{"compound": "trigonal AlGa₇TeSe₇", "space_group": "P3m1", "system": "neutral Se vacancy (site 6 of 7), 48-site supercell", "method": "HSE12s", "computed widest gap near the Fermi level [eV]": 0.805, "computed gap between filled and empty levels [eV]": 0.805}
{"compound": "wolframite nickel tungstate", "system": "Ni-site In, 1 in every 4 substituted", "method": "AK13", "remark": "not the ground state", "net spin moment of the cell [μB]": 5, "largest spin moment on one atom [μB]": 1.577}
{"compound": "orthorhombic Ga₄Sc₂La(001) surface", "space_group": "Immm", "system": "8.8 Å thick film", "method": "MACE-MPA-0 (machine-learned potential)", "surface energy [J/m2]": 1.03}
{"compound": "orthorhombic Ru₂LaGeN(100) surface", "space_group": "Cmcm", "system": "3.9 Å thick film", "method": "r²SCAN+SOC", "work function [eV]": 3.82}
{"compound": "Cs4TlCl5", "space_group": "I4", "system": "neutral Tl interstitial, 40-atom cell, from the pure elements", "method": "MS-PBEl", "remark": "doubtful: it includes the strain energy of another functional's geometry", "formation energy [eV]": 1.81}
{"compound": "trigonal CdPb₂Se₃(10-10) surface", "space_group": "P-3m1", "system": "10.9 Å thick film", "method": "r²SCAN", "ionization energy [eV]": 5.07}
{"compound": "tetragonal Al₂CuSe₄(101) surface", "space_group": "I-42m", "system": "4.8 Å thick film", "method": "HSE06", "remark": "doubtful: it includes the strain energy of another functional's geometry", "surface energy [J/m2]": 0.44}
{"compound": "Sc2Rh6B", "space_group": "Fm-3m", "system": "(111) surface, 13.7 Å film", "method": "HSE06", "computed band gap [eV]": 0.00}
{"compound": "A-site-ordered spinel Cr₄GaCuS₈", "system": "neutral native Cu interstitial, 28-site supercell", "method": "PBEsol+DMFT", "remark": "not the ground state", "largest lasting moment of a d shell in the paramagnet [μB]": 3.320, "largest instantaneous moment of a d shell [μB]": 3.520}
{"compound": "In4Ga4S3Se5", "space_group": "P3m1", "system": "neutral Ga vacancy (next to 1 In and 3 S), 48-atom cell", "method": "N12", "remark": "doubtful: the moment doesn't fit the electron count, so bands are partly filled on this k-mesh", "computed gap between filled and empty levels [eV]": 0.000}
{"compound": "monoclinic Zn₈Cd₂Se₇STe₂", "space_group": "C2", "method": "Stillinger-Weber (force field)", "volume [Å³/atom]": 24.5}
{"compound": "tetragonal Ni₄CaAsP₂", "space_group": "P4/mmm", "system": "P-site Sb, 1 in every 8 substituted", "method": "PBEsol", "substitution energy [eV]": 1.26}
{"compound": "Cu2SiTe3", "space_group": "Cc", "system": "(010) surface, 18.7 Å film", "method": "HSE06", "electron affinity [eV]": 4.94}
{"compound": "triclinic TaTi₂Si₅Ge", "space_group": "P1", "method": "HSE03", "density of states within about 0.4 eV of the Fermi level [states/eV per atom]": 0.259, "energy of mixing from Ti2TaGe6 and Ti2TaSi6 in the C222 structure [meV/atom]": 9.352}
{"compound": "tetragonal Ni₂HfSi₂", "space_group": "I4/mmm", "system": "Ni-site Ag, 1 in every 10 substituted", "method": "PET-OMat-S (machine-learned potential)", "substitution energy [eV]": 2.05}
{"compound": "tetragonal RhZnYGe₂", "space_group": "I-4m2", "method": "PBEsol", "formation energy [eV/atom]": -0.70}
{"compound": "Y5Ag", "space_group": "P4/mmm", "system": "(110) surface, 10.0 Å film", "method": "BLYP", "work function [eV]": 1.84}
{"compound": "tetragonal ordered BaMg₀.₅Cd₀.₅", "space_group": "P4/mmm", "method": "PBEsol", "bulk modulus [GPa]": 20}
{"compound": "monoclinic MnSe₂O₅", "space_group": "C2/c", "method": "HSE06", "volume [Å³/atom]": 14.6, "expt.": "MnSe2O5 (Pbcn): volume 14.21 Å³/atom (diffraction)"}
{"compound": "monoclinic PdNa₂O₃", "space_group": "C2/m", "system": "Na-site Li (site 2 of 3), 1 in every 12 substituted", "method": "SOGGA", "substitution energy [eV]": -0.96}
{"compound": "monoclinic AsP", "space_group": "P2₁/m", "system": "two-dimensional structure, 2L", "method": "HSE06+D3(BJ)", "ionization energy [eV]": 5.79}
{"compound": "tetragonal Pt₃VLa₂Si₄", "space_group": "P-4m2", "system": "Si-site Zn (site 2 of 3), 1 in every 16 substituted", "method": "v2-sregTM", "density of states within about 0.4 eV of the Fermi level [states/eV per atom]": 0.566, "spin polarisation near the Fermi level [%]": 12.25, "largest spin moment on one atom [μB]": 1.688}
{"compound": "trigonal tellurium(0001) surface", "space_group": "P3₁21", "system": "6.0 Å thick film", "method": "PBEsol", "computed band gap [eV]": 0.50, "expt.": "bulk Te (P3121): band gap 0.34 eV (crystalline Te)"}
{"compound": "orthorhombic Cd₂Li₂RbCsTe₄", "space_group": "C222", "method": "PBEsol", "static dielectric constant": 11.5}
{"compound": "tetragonal dicobalt germanide", "space_group": "P4/nmm", "system": "neutral Ge-on-Co antisite defect (9-fold site), 24-atom simulation cell, Co-rich chemical potentials", "method": "HSE06", "remark": "doubtful: it includes the strain energy of another functional's geometry", "formation energy [eV]": 1.25}
{"compound": "YFeGe2", "space_group": "R-3m", "system": "(11-20) surface, 4.0 Å film", "method": "PBEsol", "remark": "not the ground state", "mean distance to the nearest neighbour [Å]": 2.519, "distance between the film's outermost nuclei [Å]": 2.449, "shortest distance between two atoms [Å]": 2.381}
{"compound": "rhombohedral SnPb₃S₃Se", "space_group": "R3m", "method": "PBEsol", "remark": "without LO-TO splitting", "highest zone-center phonon frequency [cm-1]": 228}
{"compound": "TlGe3SbTe5", "space_group": "Cm", "method": "MS2", "computed widest gap near the Fermi level [eV]": 0.423, "computed gap between filled and empty levels [eV]": 0.423}
{"compound": "monoclinic Ga₃AlMg₂Ge₂N₈", "space_group": "Cm", "method": "r²SCAN", "onset of strong absorption (10 per μm) [eV]": 3.869, "reflectance at 589 nm [%]": 16.47, "refractive index at 589 nm": 2.360, "extinction coefficient at 589 nm": 0.108, "refractive index at 193 nm": 2.857, "extinction coefficient at 193 nm": 0.923}
{"compound": "tetragonal In₈Ag(100) surface", "space_group": "I4/mmm", "system": "4.9 Å thick film", "method": "SevenNet-0 (machine-learned potential)", "surface energy [J/m2]": 0.30}
{"compound": "monoclinic Al₃Ga₂Mg₂", "space_group": "C2/m", "system": "Ga-site Si, 1 in every 8 substituted", "method": "HSE03", "density of states within about 0.4 eV of the Fermi level [states/eV per atom]": 0.262}
{"compound": "tetragonal Al₄Ru₅Ti", "space_group": "P4/mmm", "method": "r²SCAN", "formation energy [eV/atom]": -0.76}